Simulation summary

We ran rev-vdW-DF2 on tetragonal CuSn3O4 in P4mm, no. 99 and found that its formation energy is -1.21 eV atom⁻¹.
We ran HSE06 hybrid DFT on hexagonal NbIr3 in P6_3/mmc, no. 194 and found that its formation energy is -0.78 eV atom⁻¹.
When cubic PbO (lead(II) oxide) in F-43m, no. 216 is calculated with SevenNet-0 (machine-learned potential) (remark: doubtful: it includes the strain energy of another functional's geometry), the formation energy is -0.94 eV atom⁻¹. Experimentally, PbO (phase not stated) has a formation enthalpy of -217.32 kJ/mol (298.15 K).
When rhombohedral TlUF6 in R-3, no. 148 is calculated with r2SCAN meta-GGA, the formation energy is -3.44 eV atom⁻¹.
We ran PBEsol+D3(BJ) on monoclinic RbAuI4O12 in C2, no. 5 (remark: doubtful: it includes the strain energy of another functional's geometry) and found that its formation energy is -0.45 eV atom⁻¹.
We ran DFT-LDA on monoclinic TlTe2 in C2/m, no. 12 (remark: doubtful: it includes the strain energy of another functional's geometry) and found that its formation energy is -0.05 eV atom⁻¹.
When monoclinic BaO6Br2 in C2/c, no. 15 is calculated with SevenNet-0 (machine-learned potential) (remark: doubtful: it relaxed to a cell whose proportions differ from the given one's by over 8%), the formation energy is -0.79 eV atom⁻¹. In experiments on it, the formation enthalpy is -752.7 kJ/mol (compiled standard thermochemical table).
We ran GGA-PBEsol on orthorhombic Co2Ag3Ni3 in Amm2, no. 38 and found that its formation energy is 0.23 eV atom⁻¹.
When tetragonal Mn2Cu2N in P4/mmm, no. 123 is calculated with GGA-PBEsol (remark: doubtful), the formation energy is 0.22 eV atom⁻¹.
We ran MACE-MPA-0 (machine-learned potential) on tetragonal Fe3Pb in P4mm, no. 99 (remark: not the ground state; doubtful) and found that its formation energy is 0.41 eV atom⁻¹.
When trigonal ordered Na0.5K2.5P in P3m1, no. 156 is calculated with HSE06 hybrid DFT, the formation energy is -0.23 eV atom⁻¹.
We ran PET-OMat-S (machine-learned potential) on trigonal TaSnPtS6 in P3m1, no. 156 (remark: doubtful: it includes the strain energy of another functional's geometry) and found that its formation energy is -0.56 eV atom⁻¹.
We ran HSE06 hybrid DFT on anatase-type zirconia and found that its formation energy is -3.58 eV atom⁻¹. Measurements on ZrO2 (phase not stated) find a formation enthalpy of -1101 kJ/mol (298 K).
We ran GGA-PBEsol on orthorhombic Cs2HfO3 in Cmcm, no. 63 and found that its formation energy is -2.53 eV atom⁻¹.
We ran r2SCAN meta-GGA on Zn4ScGaO7 in P63/mmc and found that its formation energy is -2.17 eV atom⁻¹.
We ran revTPSS on K3SbBr6 in Fm-3m and found that its formation energy is -1.35 eV atom⁻¹.
We ran r2SCAN+rVV10 on rhombohedral Ti3Te4 in R-3m, no. 166 and found that its formation energy is -0.54 eV atom⁻¹.
When MnTiF6 in Fm-3m is calculated with r2SCAN meta-GGA, the formation energy is -3.43 eV atom⁻¹.
We ran r2SCAN+SOC on monoclinic MgLaAu2Zn2 in C2/m, no. 12 and found that its formation energy is -0.63 eV atom⁻¹.
We ran GGA-PBEsol on orthorhombic WMoIr2Ru4 in Amm2, no. 38 and found that its formation energy is -0.22 eV atom⁻¹.
We ran r2SCAN meta-GGA on La4Ga2O in I4/mmm and found that its formation energy is -1.24 eV atom⁻¹.
We ran GGA-PBEsol on trigonal MgYRh2Ga2 in P-3m1, no. 164 and found that its formation energy is -0.73 eV atom⁻¹.
When monoclinic Zr4SnS10 in C2/m, no. 12 is calculated with rev-vdW-DF2, the formation energy is -1.45 eV atom⁻¹.
When UCoSn5 in P4/mmm is calculated with r2SCAN meta-GGA (remark: doubtful), the formation energy is -0.03 eV atom⁻¹.